[HSE06] triclinic Fe8Pt6CoPd [P-1, #2], P = 5 GPa: calculated electronic band gap = 0.00 eV
[HSE06] cubic Y6LuGaO [F-43m, #216] (remark: doubtful: it includes the strain energy of another functional's geometry): formation energy from the elements = -0.74 eV atom⁻¹
[r²SCAN] rhombohedral Co2NiPt2 [R3m, #160]: density = 14.40 g/cm³, mean nearest-neighbour (NN) spacing = 2.494 Å, a = 4.182 Å, cell length c = 12.95 Å, average distance from the Pt site to its 14 nearest neighbors = 2.742 Å
[PBEsol] tetragonal BaY2S2 [I4/mmm, #139]: near-Fermi-level density of states (DOS, window half-width ≈ 0.2 eV) = 0.837 states/eV per atom
[HISS] rhombohedral Pd2NiSn4 [R-3m, #166], uniaxial strain ε = +3% along [1-100]: near-Fermi-level density of states (DOS, window half-width ≈ 0.2 eV) = 0.272 states/eV per atom, E_strain = 3.521 meV/atom, axial stress under uniaxial loading (tensile positive) = 1.773 GPa
[LDA] monoclinic Li3NpS4 [C2/c, #15] (remark: doubtful: it includes the strain energy of another functional's geometry): total energy with respect to the Fmmm-ordered phase = -6.840 meV/atom
[rVV10] Hf4TiS5Se5 [P3m1], -1% biaxial strain in the (0001) plane: E_strain = 2.160 meV/atom, mean in-plane stress σ∥ (positive = tensile) = -1.479 GPa
[PBEsol] orthorhombic iron monoboride [Pnma, #62], parallel spin configuration: V/N = 7.7 A^3/atom [observed: FeB (Pnma): volume 8.23 Å³/atom (300 K, diffraction)]
[r²SCAN] trigonal Ta2CN [P-3m1, #164]: near-Fermi-level density of states (DOS, window half-width ≈ 0.4 eV) = 0.323 states/eV per atom
[HSE06] orthorhombic Ta2Zn [Fmmm, #69] (remark: doubtful: it includes the strain energy of another functional's geometry): formation energy from the elements = -0.01 eV atom⁻¹
[SOGGA11] monoclinic NaCuMnSe2 [Cm, #8]: largest atomic spin magnetic moment = 4.050 Bohr magnetons
[rVV10] triclinic C3H6N8 [P-1, #2], P = 3 GPa (remark: doubtful): hole eff. mass (directional harmonic avg.) = 3.089 mₑ
[r²SCAN] cubic CrRh3 [Pm-3m, #221], uniaxial strain ε = +3.6% along [111]: V/N = 13.9 A^3/atom
[HSEsol] In5Al3P4Sb4 [R3m], +1.6% biaxial strain in the (0001) plane: calculated electronic band gap = 0.21 eV
[HSE06] monoclinic Cu2HfTe3 [C2/m, #12], uniaxial strain ε = -1.2% along [100]: a = 20.13 Å, b-axis length = 4.097 Å, cell length c = 7.308 Å, density = 7.646 g/cm³, mean nearest-neighbour (NN) spacing = 2.623 Å, shortest Te nearest-neighbour distance = 2.592 Å [observed: Cu2HfTe3 (C2/m): a = 20.188, b = 4.054, c = 7.216 Å (crystal structure determination, on the paper's own axes)]
[sX-LDA] A-type Y2O3 [P-3m1]: calculated electronic band gap = 5.61 eV [observed: Y2O3 (Ia-3): band gap 5.6 eV (approximate value)]